DFT results

tetragonal Hf3Te2 (#139) / r2SCAN+D4 / average volume per atom 25.2 A^3/atom
chalcopyrite BeSiAs2 (#122) / r2SCAN+rVV10 / average volume per atom 18.8 A^3/atom
Zr2InC MAX phase / r2SCAN+rVV10 / average volume per atom 18.2 A^3/atom
rhombohedral tetraarsenic trisulfide (As4S3) (#166) / r2SCAN+D4 / average volume per atom 21.8 A^3/atom [measured: As4S3 (Pnma): volume = 26.08 Å³/atom (diffraction)]
C2HCl5 (P21/c) / r2SCAN+rVV10 / average volume per atom 20.1 A^3/atom
tetragonal SrBe2P2 (#139) / DFT-HSE06 / average volume per atom 16.7 A^3/atom
trigonal Zr18Al18C30Cl (#157), no spin / DFT-r2SCAN / average volume per atom 13.4 A^3/atom
InSiTe3 (P63/mcm) / r2SCAN+rVV10 / average volume per atom 34.6 A^3/atom
tetragonal Ba2Bi (#139) / DFT-PBEsol / average volume per atom 42.9 A^3/atom
tetragonal CeCo2Ge2 (#139) / DFT-r2SCAN / average volume per atom 16.5 A^3/atom
tetragonal Ba3In2O5Te (#123) / DFT-HSE06 / average volume per atom 19.7 A^3/atom
LaYPd4 (Cmcm) / DFT-r2SCAN / average volume per atom 20.3 A^3/atom
MgTiPt2 (P4/mmm) / DFT-r2SCAN / average volume per atom 15.5 A^3/atom
rhombohedral Sc3S2 (#166) / DFT-r2SCAN / average volume per atom 19.6 A^3/atom
CuPaF6 (R-3) / r2SCAN+rVV10 / average volume per atom 14.6 A^3/atom
orthorhombic La2AuIn3 (#25) / r2SCAN+rVV10 / average volume per atom 26.8 A^3/atom